First-principles data

Co4Pt3Cu5 [Pmm2, orthorhombic] by r2SCAN → calculated E_g 0.00 eV
B4 magnesium monoxide by PW91 → calculated E_g 3.54 eV; vs lab value: MgO (Fm-3m): band gap = 7.7 eV (direct, optical)
TiSe (titanium(II) selenide) [Pnma, orthorhombic] by PBEsol → a-axis lattice constant 6.404 Å, b 3.409 Å, unit-cell edge length c 6.174 Å, density 6.251 g/cm³, average distance from each atom to its closest neighbor 2.514 Å, shortest nearest-neighbor distance 2.514 Å; vs lab value: a = 6.462, b = 3.494, c = 6.222 Å (diffraction, on the paper's own axes)
NiAsSe [P213, cubic], (001) surface, 5.9 Å thick film by PBE → workfunction 4.83 eV
Si4GeC2Sn [Pm, monoclinic] by GFN1-xTB (tight binding) (remark: doubtful: it relaxed to a cell whose proportions differ from the given one's by over 8%) → DOS within ~0.4 eV of E_F 0.283 states/eV per atom, maximum phonon frequency at Γ (simulation cell) 712.1 cm⁻¹, ΔH_mix relative to Si4Ge3Sn (Pm) and Si4C3Sn (Pm) 37.71 meV per atom
NbW [Cmmm, orthorhombic], (100) surface, 9.6 Å thick film by LDA (remark: doubtful: it includes the strain energy of another functional's geometry) → specific surface energy 3.76 J/m²
Fe3Sn, (0001) film, about 8 Å thick by PBE → DOS within ~0.2 eV of E_F 0.714 states/eV per atom, spin polarization ratio near the Fermi energy -26.02 %, highest spin moment of any atom 2.380 Bohr magnetons
CdIn2Se3S [P1, triclinic] by MACE-MPA-0+D3(BJ) (machine-learned potential) → mean atomic volume 27.9 Å^3/atom
InSb [P3m1], Si substituting for In, 1 in 18 by PBE → calculated HOMO-LUMO energy gap ΔE_HL 0.000 eV
RuRh3Ni2 [C2/m] by PBE (remark: doubtful: it includes the strain energy of another functional's geometry) → enthalpy of formation 0.10 eV per atom
ordered Ga0.25Al0.75N [Pm, monoclinic], O_N center (site 1 of 4), substitution level 1/16 by PBEsol+D3(BJ) → total magnetization of the cell 0.966 Bohr magnetons, highest spin moment of any atom 0.311 Bohr magnetons
Ti4InAlC2 [P-6m2, hexagonal], neutral V_Al center, 32-atom supercell at -1.5% (0001) epitaxial strain by PBEsol → mean outward relaxation of the nearest neighbours around the defect 0.003 Å, displacement d_max of the most displaced host atom 0.027 Å